Simulation summary

* ZnV2O6 in C2: PET-OMat-S (machine-learned potential) (remark: doubtful: the cell's symmetry or starting geometry may have kept it from a lower structure) volume 14.6 Å³/atom [experiment: volume 11.07 Å³/atom (diffraction)]
* PtSCl2 in P-1: r²SCAN+rVV10 volume 22.7 Å³/atom
* PtPdSb4 in Imma: PBEsol volume 23.3 Å³/atom
* Cs2TeO2F4 in I4/mmm, at a pressure of 1 GPa: HSE06 (remark: doubtful: two programs disagree under PBEsol) volume 21.2 Å³/atom
* TlIn4I5 in R-3m: PBEsol0 volume 40.7 Å³/atom
* Ca2ScO3F in P4/nmm: SevenNet-l3i5 (machine-learned potential) volume 14.2 Å³/atom
* Cs2PbBr4 in C2/m: HSE06 volume 41.5 Å³/atom
* Hf2RuAl3 in P6_3/mmc, under uniaxial strain of +3.6% in the [11-20] direction: PET-OMat-S (machine-learned potential) volume 17.1 Å³/atom
* C2H6Zn in P21/c: LDA volume 8.3 Å³/atom
* β-SnS in Cmcm, (001)-plane biaxial strain: +2%: PBEsol volume 23.7 Å³/atom [experiment: unstrained SnS (Pnma): volume 24.31 Å³/atom (diffraction)]
* La3Pt2CuIn3 in P-62m: PBEsol volume 23.0 Å³/atom
* Zr2Ti4TaMoGe4 in I4mm: PET-OMAD-S (machine-learned potential) volume 16.5 Å³/atom
* wurtzite HgTe: LDA volume 33.2 Å³/atom [experiment: HgTe (F-43m): volume 33.85 Å³/atom (diffraction)]
* SrCaZnP2 in Cmc2_1, (001)-plane biaxial strain: -3%: r2SCAN volume 22.7 Å³/atom
* Ta2Co2Ag in P4/mbm: r²SCAN+rVV10 volume 14.4 Å³/atom
* Sr2Ni3ZnGe4 in P-4m2: HSE12 volume 17.8 Å³/atom
* RbTaP2O8 in C2/m: SCAN volume 15.6 Å³/atom
* C7H4BrNO in P2_1, at a pressure of 4 GPa: PET-MAD-S 1.6+D3(BJ) (machine-learned potential) volume 9.5 Å³/atom [experiment: C7H4BrNO (P21) at ambient pressure: volume 11.71 Å³/atom (100 K, diffraction)]
* MgBe4SSe4 in R3m, (10-10)-plane biaxial strain: +2%: PET-OMAD-S (machine-learned potential) volume 18.4 Å³/atom
* Cs2RbNbOF5 in I4mm, (100)-plane biaxial strain: +1%: r2SCAN volume 21.0 Å³/atom
* WSe2 in P-6m2, at a pressure of 1.5 GPa: GFN1-xTB (tight binding) volume 18.9 Å³/atom [experiment: WSe2 (P63/mmc) at ambient pressure: volume 20.15 Å³/atom (diffraction)]
* TiO2 in P6_3/mmc: MACE-MPA-0 (machine-learned potential) volume 24.9 Å³/atom [experiment: TiO2 (P42/mnm): volume 10.38 Å³/atom (diffraction)]
* Ti3Si2O in C2/m: HSE06 volume 13.7 Å³/atom
* C6H8N2O2 in P2_1/c, at a pressure of 1.5 GPa: BEEF-vdW volume 8.8 Å³/atom [experiment: C6H8N2O2 (P21/c) at ambient pressure: volume 9.13 Å³/atom (100 K, diffraction)]
* Pb3ZrTi2O9 in P4/mmm, at a pressure of 1.5 GPa: SevenNet-0 (machine-learned potential) volume 13.3 Å³/atom
* HfRu2Cu in P4/mmm, at a pressure of 4 GPa: LDA volume 13.8 Å³/atom
* LaCuO3 in R-3c: PBEsol volume 11.3 Å³/atom [experiment: volume 11.54 Å³/atom (diffraction)]
* C32H16O6 in P2_1/c, at a pressure of 2 GPa: PET-OMAD-S+D3(BJ) (machine-learned potential) volume 8.8 Å³/atom [experiment: C32H16O6 (P21/c) at ambient pressure: volume 10.56 Å³/atom (diffraction)]
* SrMg2InGe in I4mm: PBEsol volume 25.0 Å³/atom
* WCu7 in Fm-3m: HSE06 volume 12.6 Å³/atom
* Nb3Ta2W3 in Immm: HISS volume 17.0 Å³/atom
* ZrTaGaC in P3m1: PBEsol volume 15.1 Å³/atom